Crystal, Symmetry, System, observed, Theory, Remark, Result
CrOsO5, "C2/c, #15", -, -, r²SCAN, -, net magnetization 0.00 μ_B/atom
HfZrVN3, "P3m1, #156", -, -, SevenNet-l3i5 (machine-learned potential), -, formation energy per atom -1.47 eV/atom
KLaHf2O6, "P4/mmm, #123", -, -, PBE, -, mean atomic volume 14.1 Å³ per atom
L12 Pd3Au, Pm-3m, +1% biaxial strain in the (110) plane, -, RPBE, -, D(E) averaged from about 0.2 eV below to about 0.2 eV above EF 1.295 states/eV per atom
BaAg2As2, "I4/mmm, #139", +1.5% uniaxial deformation along [100], -, PBEsol, -, D(E) averaged from about 0.2 eV below to about 0.2 eV above EF 0.402 states/eV per atom; elastic strain energy 1.192 meV per atom; applied uniaxial stress (σ > 0 for tension) 1.132 GPa
Zn4SeTe3, "R3m, #160", -, -, TPSS, -, electron band mass 0.12 m_e
LaAsIn2O6, "P-3m1, #164", -, -, PBEsol, -, formation energy per atom -1.83 eV/atom
YTaO4, "P21, #4", -, -, PBE, -, electron band mass 1.56 m_e
InGaAl2O6, Cm, +3% biaxial strain in the (010) plane, -, PBEsol, -, theoretical Eg^dir 2.474 eV
antiperovskite Sc3InN, Pm-3m, -, -, MACE-MPA-0 (machine-learned potential), -, polycrystalline shear modulus in the Voigt-Reuss-Hill approximation 79.37 GPa; modulus of elasticity (Hill average) 188.6 GPa; C11 178.5 GPa; C12 61.73 GPa; C44 97.48 GPa; Voigt-Reuss-Hill Poisson ratio ν_VRH 0.188
SnSi3C4, "Cm, #8", -, -, PET-MAD-S 1.6 (machine-learned potential), -, elastic Debye temperature θD 841.8 K
Pb2CuTeO6, "I4/m, #87", "(001)-plane biaxial strain: +2%, cell clamped out of plane", -, r²SCAN, -, average distance from each atom to its closest neighbor 2.108 angstrom; minimum distance from O to its nearest neighbors 1.930 angstrom; maximum distance from O to its first-shell neighbors 2.015 angstrom
AgS4Cl, "I41/amd, #141", -, -, PBEsol, doubtful: the cell's symmetry or starting geometry may have kept it from a lower structure, formation energy per atom 0.28 eV/atom
Mo4SSe5Te2, P3m1, P3m1 order with 4% unlike pairs, -, LDA, -, theoretical band gap Eg 0.35 eV
PbC2O4, P-1, -1% biaxial strain in the (001) plane, -, rev-vdW-DF2, -, maximum distance from C to its first-shell neighbors 1.276 angstrom; relative change in the (001) interplanar spacing 1.223 %
Ge2ZrTiO6, "Pmm2, #25", under 3 GPa pressure, -, PBEsol, -, unit-cell edge length a 3.844 angstrom; unit-cell edge length b 7.623 angstrom; cell parameter along the c axis 4.321 angstrom; ρ 4.988 g/cc; average distance from each atom to its closest neighbor 1.943 angstrom
anti-CdCl2-type Cs2O, -, "(0001)-plane biaxial strain: -3.6%, cell clamped out of plane", -, MS2, -, hole eff. mass (directional harmonic avg.) 2.208 m_e; elastic strain energy 9.690 meV per atom; mean in-plane stress σ∥ (positive = tensile) -1.278 GPa
CdZnSSe, "Pmm2, #25", "+3.6% [010] uniaxial strain, lateral dimensions fixed", "Cd0.5Zn0.5S0.5Se0.5 (wurtzite, P63mc): band gap = 2.45 eV (film, 300 K, optical transmission)", HSE06@PBE, -, theoretical band gap Eg 1.72 eV
NbMo3N4, "P-6m2, #187", -, -, PET-MAD-S 1.6 (machine-learned potential), -, formation energy per atom -0.71 eV/atom
FeCoMn, P3m1, -, -, PET-OMat-S (machine-learned potential), -, formation energy per atom 0.07 eV/atom
Co3Pt3Ni2, "R3m, #160", -, -, EAM (force field), -, mean atomic volume 12.6 Å³ per atom
HfN, "Fm-3m, #225", in the NbN lattice, -, LDA, -, D(E) averaged from about 0.2 eV below to about 0.2 eV above EF 0.266 states/eV per atom; mean Fermi velocity ⟨vF⟩ 12.05 10⁵ m/s
HgZn2SeTe2, "P3m1, #156", -, -, PET-OMat-S (machine-learned potential), -, mean atomic volume 29.9 Å³ per atom
L12 NbZn3, Pm-3m, -, -, PBEsol, -, C44 100.9 GPa; Voigt-Reuss-Hill Poisson ratio ν_VRH 0.257; polycrystalline longitudinal sound velocity 5.495 km/s; aggregate shear-wave velocity VS 3.143 km/s; elastic Debye temperature θD 425.5 K
cubic Laves phase SrPd2, Fd-3m, -, -, PBE, -, D(E) averaged from about 0.2 eV below to about 0.2 eV above EF 0.457 states/eV per atom
SnGe4Si, "Imm2, #44", "(001)-plane biaxial strain: +2%, cell clamped out of plane", -, HSE06, -, theoretical Eg^dir 0.201 eV
In3Ga3Al2As8, P3m1, -2.4% biaxial strain in the (0001) plane, -, PBE, -, elastic strain energy 12.52 meV per atom; mean in-plane stress σ∥ (positive = tensile) -3.309 GPa
Sr2CaHf3O9, "P4/mmm, #123", under 4.5 GPa pressure, -, PBEsol, -, electron band mass 0.46 m_e
ZnTiCS, "R3m, #160", -, -, HSE06+D3(BJ)-ATM+SOC, -, theoretical Eg^dir 1.661 eV
zinc-blende VN, F-43m, -, -, LDA (VWN), -, net magnetization 0.00 μ_B/atom
WMo2VTe8, "Pm, #6", "(001) biaxial strain, ε = -1.2%", -, LDA, -, D(E) averaged from about 0.4 eV below to about 0.4 eV above EF 0.367 states/eV per atom
MgZnSn2O6, "R3, #146", -, -, MACE-MPA-0 (machine-learned potential), -, polycrystalline shear modulus in the Voigt-Reuss-Hill approximation 57.77 GPa; modulus of elasticity (Hill average) 153.2 GPa; C11 269.3 GPa; C12 125.2 GPa; C13 84.21 GPa; C33 215.9 GPa